First-principles data

1. AuBO₂ in Fmmm, no. 69: HSE12s calculated E_gap 2.59 eV
2. AgPCO in P2₁/m, no. 11: rVV10 electron band mass 0.74 m₀
3. alpha-Sr₂CrO₄ in I4/mmm, no. 139: SevenNet-l3i5 (machine-learned potential) volume 13.4 A^3/atom [observed: Sr2CrO4 (Pna21): volume 14.80 Å³/atom (diffraction)]
4. Ca₃Si₅ in P-62m, no. 189: hybrid DFT (HSE06) volume 22.3 A^3/atom
5. aluminum nitride, -1% strain applied along the [0001] axis: MEAM (force field) strain energy per atom 0.767 meV atom⁻¹, σ (uniaxial, tension positive) -2.323 GPa
6. Ti2MoGe2Si4 in C222: rVV10 density of states N(E) averaged over approximately EF ± 0.2 eV 0.328 states/eV per atom
7. Ca₂Rh in I4/mmm, no. 139: DFT-PBEsol density of states N(E) averaged over approximately EF ± 0.2 eV 0.544 states/eV per atom, average Fermi velocity 5.627 10⁵ m/s, shear modulus (VRH average) 16.63 GPa, Young's modulus (Voigt–Reuss–Hill average) 42.65 GPa, C11 82.59 GPa, C12 21.68 GPa
8. hcp Ir in P63/mmc, +3.6% biaxial strain in the (11-20) plane: DFT-PBEsol volume 14.9 A^3/atom [observed: unstrained Ir (Fm-3m): volume 14.15 Å³/atom (diffraction)]
9. LaTeF in P-6m2, no. 187: DFT (LDA) bulk elastic modulus 83 GPa
10. BaCu₂TiTe₃Se in P1, no. 1: rev-vdW-DF2 calculated E_gap 0.75 eV
11. AuZn₅ in P-62m, no. 189: hybrid DFT (HSE06) density of states N(E) averaged over approximately EF ± 0.2 eV 0.145 states/eV per atom
12. germylrubidium in R3m, no. 160, in the unit cell of CsGeH₃: hybrid DFT (HSE06) calculated E_gap 2.72 eV
13. Al₂NP in Cm, no. 8, -2% strain applied along the [100] axis: DFT (r2SCAN) largest P–ligand distance in the first coordination shell 2.353 Å, average Poisson strain 0.443 %
14. NaLiCuPS₄ in I-4, no. 82: DFT-PBEsol shear modulus (VRH average) 14.92 GPa, Young's modulus (Voigt–Reuss–Hill average) 40.06 GPa, C11 74.25 GPa, C12 36.78 GPa, C13 37.61 GPa, C33 39.28 GPa
15. Co3Ni2 in C2/m: DFT (r2SCAN) formation energy from the elements -0.02 eV atom⁻¹
16. Cs₂La₂SSe₃ in P3m1, no. 156, under biaxial strain of -0.75% in the (0001) plane: hybrid DFT (HSE06) calculated E_gap 2.97 eV
17. In₃GaTeS₃ in Pm, no. 6, under biaxial strain of +1.5% in the (001) plane: DFT-PBEsol strain energy per atom 2.060 meV atom⁻¹, avg. in-plane stress (+ = tension) 0.863 GPa
18. Sc₃Pd₂Cu in P4/mmm, no. 123: HSE03 calculated E_gap 0.00 eV
19. potassium hexafluorobromate in R-3m, no. 166: hybrid DFT (HSE06) calculated minimum direct band gap 5.285 eV
20. AlB2-type zirconium diboride, -0.8% strain applied along the [1-100] axis: DFT-PBEsol density of states N(E) averaged over approximately EF ± 0.2 eV 0.100 states/eV per atom, strain energy per atom 1.132 meV atom⁻¹, σ (uniaxial, tension positive) -4.521 GPa
21. Sc₂S₂Te in Immm, no. 71, +4.5% biaxial strain in (100), no Poisson relaxation: M08-HX calculated E_gap 3.95 eV
22. A15 Mo₃Al: WC calculated E_gap 0.00 eV [observed: band gap 0 eV (A15, a metal, no gap)]
23. Hf₅FeS₆ in P-31m, no. 162: AM05 (remark: not the ground state) density of states N(E) averaged over approximately EF ± 0.4 eV 0.541 states/eV per atom, spin polarization near EF 1.84 %, largest local spin magnetic moment μ_spin 2.819 μ_B
24. Ti3Mo2 in R-3m: DFT-PBEsol bulk elastic modulus 164 GPa
25. Hf₄GaAlN₂ in P-6m2, no. 187, in the unit cell of Ti₄GaAlN₂: hybrid DFT (HSE06) calculated E_gap 0.00 eV
26. tetragonal zircon bismuth vanadate in I4₁/amd, no. 141, under biaxial strain of +0.8% in the (001) plane: DFT (r2SCAN) strain energy per atom 1.092 meV atom⁻¹, avg. in-plane stress (+ = tension) 1.486 GPa
27. Ta2P3 in P-6m2: MACE-MPA-0 (machine-learned potential) shear modulus (VRH average) 68.57 GPa, Young's modulus (Voigt–Reuss–Hill average) 177.3 GPa, C11 201.5 GPa, C12 77.71 GPa, C13 106.9 GPa, C33 363.5 GPa
28. Co₃PtMn₄ in Im-3m, no. 229: DFT (r2SCAN) magnetization M 2.14 μB/atom
29. orthorhombic antimony selenide in Pnma, no. 62, +2% strain applied along the [001] axis: HSE06+D3 lowest zone-centre optic mode frequency (negative when imaginary) 15.64 1/cm
30. Rh₂AuZn₃ in Cmmm, no. 65: optB88-vdW (remark: doubtful: it includes the strain energy of another functional's geometry) formation energy from the elements -0.36 eV atom⁻¹
31. Mg₂NiGa₃ in Pmm2, no. 25: DFT-PBEsol (remark: without LO-TO splitting) maximum zone-center phonon frequency (no LO-TO splitting) 267 1/cm
32. TiAgSn in F-43m, on the lattice of ScAgSn: PBEsol+SOC magnetization M 0.24 μB/atom